Computed values

PBEsol predicts that Mo4MnFeB4 [P4/m] (+1% biaxial strain in the (001) plane) has a net moment of 0.39 μB/atom.

MACE-MPA-0 (machine-learned potential) predicts that Ti2HgO2 [P4mm] has a volume of 19.0 Å³/atom.

r²SCAN predicts that CuPtCo [P3m1] (constrained to the CoAgCu lattice) has a net moment of 0.00 μB/atom.

rev-vdW-DF2 predicts that LuGe2 [Cmmm] (+1% (100) biaxial strain) has a volume of 20.5 Å³/atom.

mBJ predicts that In2AlN3 [Immm] (on the lattice of Sc2AlN3) has a hole mass (harmonic mean over directions) of 0.608 m_e.

vdW-DF-cx gives 1T-SnSSe a calculated band gap of 0.63 eV. Experimentally, SnSSe (alloy, P-3m1) has a band gap of 1.59 eV (nanostructure, diffuse reflectance).

MACE-MPA-0 (machine-learned potential) predicts that V3WO8 [C2/m] (remark: without LO-TO splitting) has a top optical phonon of 730 cm-1.

MACE-MPA-0+D3(BJ) (machine-learned potential) predicts that Ti3SrBa2O9 [Cmmm] (remark: without LO-TO splitting) has a top optical phonon of 754 cm-1.

PBEsol gives MoW2Si6 [C222] (+2% (001) biaxial strain) a volume of 13.7 Å³/atom.

MACE-MPA-0 (machine-learned potential) predicts that Ni3IrSi4 [Pm] has an energy of formation of -0.55 eV/atom.

PBEsol gives Ga6P5As [C222] a hole mass (harmonic mean over directions) of 0.187 m_e.

CHGNet 0.3.0 (machine-learned potential) gives WN [P-6m2] (constrained to the TaN lattice) an elastic constant C44 of 45.42 GPa, a Poisson's ratio (Hill average) of 0.391, a longitudinal speed of sound in a polycrystal of 4.271 km/s, a transverse speed of sound in a polycrystal of 1.807 km/s and an elastic Debye temperature of 274.2 K.